Task: estimate the rSCAN result for tetragonal MoN [#139] (remark: doubtful: it includes the strain energy of another functional's geometry).
Answer: E − E(NiAs-type) 236.9 meV/atom

Q: What does PBEsol give for monoclinic Ti2SiGe [#11] (biaxial ε_∥ = -0.5%, (001) plane)?
A: The atomic volume is 15 Å3/atom.

Q: What does PET-OMat-S (machine-learned potential) give for hexagonal Sn3C2Ge [#186]?
A: The bulk modulus B is 74 GPa.

Experiment gives unstrained ZnTe (P63mc) a volume of 27.59 Å³/atom (diffraction).
Task: estimate the bond-order (force field) result for wurtzite ZnTe (biaxial ε_∥ = +3%, (0001) plane).
Answer: atomic volume 28 Å3/atom

Q: What does rev-vdW-DF2 give for SnC [Fm-3m]?
A: The DOS within ~0.2 eV of E_F is 0.436 states/eV per atom, the average Fermi velocity is 6.879 10⁵ m/s and the energy difference ΔE with respect to the Imm2 phase is 193.6 meV/atom.

Q: What does LDA give for trigonal HfMoS3Te [#156]?
A: The calculated E_g is 0.0 eV.

Q: What does rev-vdW-DF2 give for hexagonal MoVP2I2 [#187] (under 0.5 GPa pressure) (remark: doubtful)?
A: The net magnetic moment μ is 0.3 μB/atom.

Measurements on unstrained AgF (Fm-3m) find a volume of 14.89 Å³/atom (diffraction).
Q: What does PET-MAD-S 1.6 (machine-learned potential) give for rock-salt AgF [#225] (uniaxial [001] strain of +2.4%)?
A: The atomic volume is 15 Å3/atom.

Q: What does PBEsol give for cubic BaCl2 [Fm-3m] (+1.5% uniaxial strain along [001])?
A: The harmonic mean of the directional hole effective masses is 1.120 mₑ, the elastic strain energy is 0.823 meV/atom and the stress along the uniaxial loading direction (positive for tension) is 0.650 GPa.

Q: What does AM05 give for Cd3ZnSe4 [R-3m] (remark: doubtful: it includes the strain energy of another functional's geometry)?
A: The E_form is -0.4 eV per atom.

Q: What does PET-MAD-S 1.6 (machine-learned potential) give for rock-salt ScBi (under uniaxial strain of +1% in the [111] direction, other dimensions fixed) (remark: without LO-TO splitting)?
A: The ω_max(Γ) is 178 cm^-1.

Q: What does SevenNet-0 (machine-learned potential) give for trigonal TiSiC2 [#156]?
A: The E_form is -0.3 eV per atom.

Task: estimate the HSE06@PBE result for trigonal In2Al5BN8 [#156] (under 1.5 GPa pressure).
Answer: calculated lowest direct band-gap energy E_dir 2.086 eV

Q: What does r2SCAN give for orthorhombic Sc2AlN3 [#71] (biaxial ε_∥ = -1.5%, (001) plane) (remark: without LO-TO splitting)?
A: The ω_max(Γ) is 653 cm^-1.

In experiments on SnO2 (Pbcn), the band gap is 3.74 eV (film, optical transmission).
Task: estimate the HSE03 result for alpha-PbO2-type SnO2 [#60] (uniaxial [100] strain of -2.25%).
Answer: calculated lowest direct band-gap energy E_dir 2.871 eV

Q: What does PET-OMAD-S (machine-learned potential) give for tetragonal CuBiOTe [#129] (uniaxial [001] strain of -3%)?
A: The atomic volume is 19 Å3/atom.

Q: What does HSE06 give for trigonal InScN2 [#156]?
A: The calculated lowest direct band-gap energy E_dir is 2.511 eV.

Experimentally, NbN (Fm-3m) at ambient pressure has a volume of 10.52 Å³/atom (diffraction).
Task: estimate the PBEsol result for hexagonal NbN [#186] (under 3 GPa pressure).
Answer: atomic volume 13 Å3/atom

Task: estimate the PBE result for trigonal ScGaN2 [#156].
Answer: atomic volume 11 Å3/atom

Task: estimate the SevenNet-l3i5 (machine-learned potential) result for MnFeCo3Ni3 [P-4m2].
Answer: C44 134.7 GPa, Poisson's ratio (Hill) 0.307, polycrystalline P-wave velocity 5.974 km/s, isotropic aggregate V_S 3.154 km/s and θ_D from the mean sound velocity 472.0 K

Q: What does PBE give for trigonal AuAlTe2 [#156]?
A: The DOS within ~0.2 eV of E_F is 0.264 states/eV per atom and the average Fermi velocity is 3.152 10⁵ m/s.

Q: What does PBE give for hexagonal Y2O2S ((11-20) plane strained biaxially by +2%, remaining dimensions unchanged)?
A: The harmonic mean of the directional hole effective masses is 0.978 mₑ, the elastic strain energy is 10.37 meV/atom and the average in-plane normal stress (+ tensile, − compressive) is 4.941 GPa.

Task: estimate the PBEsol result for a sheet of PbSe (on the lattice of SnSe).
Answer: calculated lowest direct band-gap energy E_dir 0.970 eV

Task: estimate the PBE result for trigonal Cd4SSe2Te [#156].
Answer: atomic volume 30 Å3/atom